* Ni2ZrAl (Fm-3m): LDA volume 13.5 Å³/atom
* MnI2 (P-3m1): PBE0 volume 38.2 Å³/atom
* delafossite copper indium oxide (R-3m): LDA volume 13.2 Å³/atom; vs observed: volume 13.60 Å³/atom (diffraction)
* ZrPt (Cmcm): r2SCANh volume 19.0 Å³/atom; vs observed: ZrPt (Pm-3m): volume 18.13 Å³/atom (diffraction)
* V2CAs (P6_3/mmc): r2SCANh volume 11.6 Å³/atom
* Na2ZnGe2Se6 (I4/mcm): BLYP volume 30.2 Å³/atom; vs observed: volume 25.62 Å³/atom (293 K, diffraction)
* α-zirconium: HSEsol volume 22.9 Å³/atom; vs observed: volume 23.28 Å³/atom (diffraction)
* SmBiW2O9 (Pnma): MS2 volume 14.1 Å³/atom; vs observed: volume 14.09 Å³/atom (293 K, diffraction)
* beta-Ga2O3 (C2/m): r2SCAN, at 300 K with vibrations volume 10.6 Å³/atom; vs observed: volume 10.44 Å³/atom (273 K, diffraction)
* antifluorite dimagnesium stannide: revPBE volume 27.0 Å³/atom; vs observed: volume 25.80 Å³/atom (diffraction)
* Pd2Al (Pnma): vdW-DF3-opt2 volume 14.4 Å³/atom
* marcasite-type ruthenium diphosphide (Pnnm): PBEsol volume 14.3 Å³/atom; vs observed: volume 14.42 Å³/atom (diffraction)
* indium sesquitelluride (Imm2): HSE06 volume 37.4 Å³/atom; vs observed: In2Te3 (F-43m): volume 35.18 Å³/atom (diffraction)
* tetragonal thallium indium telluride (I4/mcm): optB86b-vdW volume 32.7 Å³/atom; vs observed: volume 32.28 Å³/atom (diffraction)
* B1 lanthanum monophosphide: PBEsol volume 26.7 Å³/atom; vs observed: volume 27.34 Å³/atom (diffraction)
* tetragonal bismuth(III) oxyiodide (P4/nmm): r2SCAN volume 25.7 Å³/atom; vs observed: volume 24.34 Å³/atom (295 K, diffraction)
* MgO (Fm-3m): optB86b-vdW volume 9.4 Å³/atom; vs observed: volume 9.35 Å³/atom (300 K, diffraction)
* OsTe2 (Pa-3): AM05 volume 21.6 Å³/atom; vs observed: volume 21.81 Å³/atom (diffraction)
* rutile manganous fluoride (P4_2/mnm): LAK volume 13.2 Å³/atom; vs observed: volume 13.11 Å³/atom (diffraction)
* hexagonal Sc3In: RPBE volume 24.1 Å³/atom; vs observed: volume 23.13 Å³/atom (diffraction)
* TaNi3 (P2_1/m): r2SCANh volume 11.9 Å³/atom; vs observed: TaNi3 (Pmmn): volume 12.34 Å³/atom (diffraction)
* Ni2Si (Pnma): r2SCAN-L volume 10.9 Å³/atom; vs observed: volume 10.87 Å³/atom (diffraction)
* 2H-molybdenum(IV) selenide: optB86b-vdW volume 20.5 Å³/atom
* cobalt diphosphide (P2_1/c): B3LYP volume 13.4 Å³/atom